Crystal, Space group, Case, Functional, Result, expt.
tetragonal HgBa2CuO4, P4/mmm, -, DFT-PBEsol, lattice constant a 3.875 Å; lattice constant c 9.577 Å; density 6.960 g/cm³; mean distance to the nearest neighbour 2.146 Å, "a = 3.875, c = 9.51 Å (Hg-1201)"
tetragonal TlInBi2, P4/mmm, -, DFT-PBEsol, lattice constant a 4.788 Å; lattice constant c 5.084 Å; density 10.50 g/cm³; mean distance to the nearest neighbour 3.386 Å, -
CoPt2NiAl4, I4mm, -, DFT-PBEsol, lattice constant a 4.032 Å; lattice constant c 12.85 Å; density 9.790 g/cm³; mean distance to the nearest neighbour 2.513 Å; shortest distance from Al to its first shell of neighbours 2.486 Å; longest distance from Al to its first shell of neighbours 3.242 Å, -
rhombohedral InGa2Al2N5, R3m, uniaxial [1-100] strain of -1.5%, DFT-PBEsol, lattice constant a 3.177 Å; lattice constant c 39.75 Å; density 5.368 g/cm³; mean distance to the nearest neighbour 1.927 Å; shortest distance from Al to its first shell of neighbours 1.861 Å; longest distance from Al to its first shell of neighbours 1.939 Å, -
NaScO2, I41/amd, at 6 GPa, DFT-PBEsol, lattice constant a 4.338 Å; lattice constant c 9.142 Å; density 3.860 g/cm³; mean distance to the nearest neighbour 2.096 Å; shortest distance from O to its first shell of neighbours 2.068 Å; longest distance from O to its first shell of neighbours 2.180 Å, -
MgZn2O3, Cmc21, -1% biaxial strain in the (010) plane, DFT-PBE, lattice constant a 3.266 Å; lattice constant b 17.22 Å; lattice constant c 5.205 Å; density 4.606 g/cm³; mean distance to the nearest neighbour 1.987 Å; shortest distance from O to its first shell of neighbours 1.973 Å, -
tetragonal CoIn3, P42/mnm, (001) in-plane biaxial strain of +0.75%, DFT-PBEsol, lattice constant a 6.820 Å; lattice constant c 6.954 Å; density 8.283 g/cm³; mean distance to the nearest neighbour 2.593 Å; shortest distance from Co to its first shell of neighbours 2.593 Å; longest distance from Co to its first shell of neighbours 2.907 Å, "unstrained CoIn3 (P42/mnm): a = 6.834, c = 7.092 Å (diffraction)"
HfNiGeSi, Pmn21, -2.4% biaxial strain in the (010) plane, DFT-PBEsol, lattice constant a 3.786 Å; lattice constant b 5.844 Å; lattice constant c 5.162 Å; density 9.826 g/cm³; mean distance to the nearest neighbour 2.417 Å; shortest distance from Ni to its first shell of neighbours 2.312 Å, -